Simulation summary

| formula | symmetry | experiment | theory | mean atomic volume [Å^3/atom] |
|---|---|---|---|---|
| FeTlCs2F6 | Fm-3m | - | r²SCAN+rVV10 | 19 |
| PdTl2I2Br4 | I4/mmm | - | r²SCAN+rVV10 | 32 |
| AuYSi | P-6m2 | AuYSi (P63mc): volume = 20.03 Å³/atom (diffraction) | r2SCAN | 21 |
| NiAs-type BaO | P63/mmc | - | HSEsol | 20 |
| Cs2TeS3 | Pnma | - | r²SCANh | 43 |
| TlK | Cmce | - | r2SCAN | 40 |
| CaO4 | I41/amd | - | r2SCAN | 14 |
| Mn2KF6 | Fm-3m | - | r2SCAN | 14 |